DFT results

According to r2SCAN+rVV10, beta-PbO [Pbcm] has an a of 5.922 Å, a b of 5.503 Å, a c-axis lattice parameter of 4.721 Å, a volumetric mass density of 9.636 g cm⁻³, an average nearest-neighbor distance of 2.233 Å and a mean bond length at the Pb site for 4-fold coordination of 2.359 Å. When it is measured, a = 5.893, b = 5.49, c = 4.753 Å (diffraction, on the paper's own axes) and the density is 9640 kg/m³ (yellow, 298 K).
At the HSE06+D3 level, InHSe [P1̄] shows an a of 4.031 Å, a b of 4.031 Å, a c-axis lattice parameter of 10.77 Å, a volumetric mass density of 4.272 g cm⁻³, an average nearest-neighbor distance of 2.010 Å and a mean bond length at the Se site for 3-fold coordination of 2.641 Å.
At the DFT-r2SCAN level, Y₂BiO₂ [I4/mmm] shows an a of 3.869 Å, a c-axis lattice parameter of 13.48 Å, a volumetric mass density of 6.892 g cm⁻³, an average nearest-neighbor distance of 2.491 Å and a mean bond length at the Y site for 4-fold coordination of 2.225 Å. In the lab, it shows a = 3.873, c = 13.278 Å (ThCr2Si2 type, polycrystal, nominal O content x = 2.0, excess interstitial O, powder XRD Rietveld).
According to DFT-r2SCAN, KAu₂P [I4̄2d] has an a of 5.794 Å, a c-axis lattice parameter of 14.57 Å, a volumetric mass density of 6.302 g cm⁻³, an average nearest-neighbor distance of 2.645 Å and a mean bond length at the P site for 4-fold coordination of 2.334 Å.
According to DFT-PBEsol, L10 VRh has an a of 2.699 Å, a c-axis lattice parameter of 3.621 Å, a volumetric mass density of 9.688 g cm⁻³, an average nearest-neighbor distance of 2.630 Å and a mean bond length at the V site for 12-fold coordination of 2.653 Å. Measurements on it find a = 2.749, c = 3.595 Å (diffraction).
According to DFT-r2SCAN, orthorhombic SrCuO₂ has an a of 3.595 Å, a b of 16.15 Å, a c-axis lattice parameter of 3.927 Å, a volumetric mass density of 5.336 g cm⁻³, an average nearest-neighbor distance of 2.036 Å and a mean bond length at the Cu site for 4-fold coordination of 1.927 Å. In experiments on SrCuO2 (Cmcm), a = 3.574, b = 16.332, c = 3.911 Å (orthorhombic, zigzag Cu-O chains, powder X-ray diffraction, on the paper's own axes) and the density is 5.32 g/cm³ (single crystal, X-ray density).
According to DFT-r2SCAN, Y₂MnRh₂ [Immm] has an a of 4.142 Å, a b of 5.878 Å, a c-axis lattice parameter of 8.345 Å, a volumetric mass density of 7.168 g cm⁻³, an average nearest-neighbor distance of 2.725 Å and a mean bond length at the Y site for 15-fold coordination of 3.284 Å.
According to DFT-r2SCAN, Ba₂PtCuSb₂ [P6̄m2] has an a of 4.570 Å, a c-axis lattice parameter of 9.836 Å, a volumetric mass density of 7.252 g cm⁻³, an average nearest-neighbor distance of 2.954 Å and a mean bond length at the Sb site for 3-fold coordination of 2.638 Å.
According to DFT-r2SCAN, NbVMo₂B₄ [Amm2] has an a of 6.149 Å, a b of 3.170 Å, a c-axis lattice parameter of 8.437 Å, a volumetric mass density of 7.653 g cm⁻³, an average nearest-neighbor distance of 2.066 Å and a mean bond length at the Mo site for 7-fold coordination of 2.357 Å.
At the DFT-r2SCAN level, CrIrNi [P2₁/m] shows an a of 4.456 Å, a b of 4.170 Å, a c-axis lattice parameter of 4.470 Å, a volumetric mass density of 13.96 g cm⁻³, an average nearest-neighbor distance of 2.501 Å and a ∠(a, c) of the conventional cell of 119.8 degrees.
According to DFT-r2SCAN, In₂Ga₂N₃As [P3m1] has an a of 3.568 Å, a c-axis lattice parameter of 11.70 Å, a volumetric mass density of 6.258 g cm⁻³, an average nearest-neighbor distance of 2.069 Å and a mean nearest-neighbour (NN) separation for gallium of 1.937 Å.
According to DFT-r2SCAN, Ti₂TaVN₂ [P4mm] has an a of 3.096 Å, a c-axis lattice parameter of 7.473 Å, a volumetric mass density of 8.245 g cm⁻³, an average nearest-neighbor distance of 2.012 Å and a mean bond length at the Ti site for 5-fold coordination of 2.159 Å.
According to DFT-r2SCAN, CdCN₂ [R3̄m] has an a of 3.556 Å, a c-axis lattice parameter of 14.59 Å, a volumetric mass density of 4.755 g cm⁻³, an average nearest-neighbor distance of 1.517 Å and a mean bond length at the Cd site for 6-fold coordination of 2.378 Å. When it is measured, a = 3.532, c = 14.555 Å (diffraction).
According to rVV10, 1T-HfTe2 [P-3m1] has an a of 4.012 Å, a c-axis lattice parameter of 6.746 Å, a volumetric mass density of 7.659 g cm⁻³, an average nearest-neighbor distance of 2.919 Å and a mean bond length at the Hf site for 6-fold coordination of 2.919 Å. When HfTe2 (P-3m1) is measured, a = 3.951, c = 6.659 Å (CdI2 type).
According to DFT-r2SCAN, Ba₂CPNBr₂ [Cm] has an a of 9.677 Å, a b of 5.121 Å, a c-axis lattice parameter of 8.803 Å, a volumetric mass density of 3.802 g cm⁻³, an average nearest-neighbor distance of 2.371 Å and a ∠(a, c) of the conventional cell of 100.2 degrees.
At the DFT-r2SCAN level, Mg₂CoRhGa₃ [Cm] (superlattice, 1/1 stacking) (remark: doubtful) shows an a of 9.443 Å and a c-axis lattice parameter of 6.811 Å.